Simulation summary

[DFT-PBE] ZrSnS2Se2, sheet: calculated band gap = 0.00 eV
[DFT (LDA)] In₃Al₂P₄As (R3m): calculated band gap = 0.81 eV
[DFT-PBE] (010)-oriented pyrite-type palladium diselenide surface, 9.4 Å film: calculated band gap = 0.00 eV; vs lab value: bulk PdSe2 (Pbca): band gap 0.4 eV (powder, resistivity)
[DFT-HSE06] NbVO5 (Cm), (010) surface, 9.3 Å film: calculated band gap = 3.14 eV
[DFT-PBE] (11-20)-oriented NiCuAl surface (P3m1), 6.7 Å film: calculated band gap = 0.00 eV
[HSE06@PBE] (11-20)-oriented anti-CdCl2-type cesium oxide surface, 4.1 Å film: calculated band gap = 1.98 eV; vs lab value: Cs2O (R-3m): band gap 2.1 eV (n-type, approximate)
[PBEsol0] ordered PbTe₀.₂₅Se₀.₇₅ (R3m): calculated band gap = 1.65 eV
[LAK] (100)-oriented tetragonal hafnium oxide surface, 3.6 Å film: calculated band gap = 4.49 eV; vs lab value: bulk HfO2 (phase not stated): band gap 6.0 eV
[DFT-PBE] TiGe2O6 (C2): calculated band gap = 4.00 eV
[DFT (LDA)] NaTaO3 (R3c): calculated band gap = 2.70 eV; vs lab value: NaTaO3 (perovskite, Pnma): band gap 4.0 eV (approximate)
[DFT-PBE] YGa3 (P63/mmc): calculated band gap = 0.00 eV
[HSEsol] NbVSn₂O₈ (Immm): calculated band gap = 1.96 eV